Computed values

[HSE06 + spin-orbit coupling] P₂TeSe₆ in R3, no. 146: 900 K conductivity-to-relaxation-time ratio (undoped) = 0.00067 ×10¹⁸ per Ω m s
[r2SCAN meta-GGA] Cu4SiP8 in I41/a: rms thermal displacement of Cu atoms parallel to c at 298 K = 0.093 Å, square root of the mean-square displacement (MSD) of Cu along an axis normal to c at 298 K = 0.115 Å, rms thermal displacement of Si atoms parallel to c at 298 K = 0.080 Å, square root of the mean-square displacement (MSD) of Si along an axis normal to c at 298 K = 0.073 Å, rms thermal displacement of P atoms parallel to c at 298 K = 0.077 Å, square root of the mean-square displacement (MSD) of P along an axis normal to c at 298 K = 0.078 Å
[r²SCAN+U] perovskite sodium manganese trifluoride: specific heat capacity at constant volume c_V (T = 298 K) = 0.824 J/g·K
[r²SCAN+rVV10] Tl₃SbS₄ in P1̄, no. 2: maximum Pockels coefficient r_max = 0.00 pm/V, largest EO figure of merit n³r = 0.00 pm/V, largest n³r divided by the dielectric constant along the field = 0.00 pm/V
[r2SCAN meta-GGA] LiGeNbO₅ in Pnma, no. 62: optical dielectric constant = 3.72, vibrational part of the static dielectric constant = 8.90, index of refraction = 1.93, optical anisotropy Δn = 0.089, sub-bandgap reflectance = 0.101, electronic polarizability = 11.1 Å³ per formula unit; vs measured: electronic permittivity 4.4 (single crystal, along c, polarized IR reflectance)
[r²SCAN and HSE06] AgGeF₆ in P1̄, no. 2: static dielectric constant ε_0 = 6
[HSE06 + spin-orbit coupling] calcite-type indium borate, conduction-band electrons: Seebeck coefficient S at T = 600 K and doping concentration 1e+18 cm⁻³ = -484 μV/K, Seebeck coefficient S at T = 600 K and doping concentration 1e+19 cm⁻³ = -289 μV/K, Seebeck coefficient S at T = 600 K and doping concentration 1e+20 cm⁻³ = -117 μV/K
[r²SCAN + spin-orbit coupling] ordered Cd₀.₅Zn₀.₅O in Pmn2₁, no. 31, conduction-band electrons (remark: The undoped crystal's own electrons and holes change the coefficient by 10 μV/K or more up to 10¹⁸ per cm³ at 600 K and up to 10¹⁹ at 900 K, and the second set's often at heavier doping and lower temperature too. Those values hang on the gap, and on giving electrons and holes the same relaxation time. r2SCAN usually makes a gap too narrow. HSE06 gives these bands a gap of 1.47 eV): Seebeck coefficient S at T = 900 K and doping concentration 1e+18 cm⁻³ = -167 μV/K, Seebeck coefficient S at T = 900 K and doping concentration 1e+19 cm⁻³ = -165 μV/K, Seebeck coefficient S at T = 900 K and doping concentration 1e+20 cm⁻³ = -77 μV/K
[r2SCAN meta-GGA] Mo₂Ga₂C in P6₃/mmc, no. 194: average self-force constant of Mo = 282 N/m, average self-force constant of Ga = 103 N/m, average self-force constant of C = 246 N/m
[r²SCAN+U] NiTe6O13 in R-3, at 600 K: intragrain lattice thermal conductivity along a for a grain size of 100 nm = 1.2 W m-1 K-1, intragranular κ_lat along the b axis (grain size 100 nm) = 1.2 W m-1 K-1, lattice thermal conductivity along the c axis within a single 100 nm grain = 0.96 W m-1 K-1
[r²SCAN+rVV10] Mg₃TeSe₂ in Cc, no. 9: maximum phonon frequency = 329 1/cm, maximum longitudinal phonon frequency at the Gamma point = 329 1/cm, average phonon frequency = 181 1/cm, Debye temperature from the first moment of the phonon density of states = 348 K, widest phononic band gap = 81 1/cm, zero-point vibrational energy (ZPVE) = 33.7 meV atom⁻¹
[r2SCAN meta-GGA] Sr₃Ir₄Sn₄ in I4̄3m, no. 217: square root of the per-axis mean-square displacement (MSD) of Sr at 0 K = 0.048 Å, square root of the per-axis mean-square displacement (MSD) of Ir at 0 K = 0.030 Å, square root of the per-axis mean-square displacement (MSD) of Sn at 0 K = 0.036 Å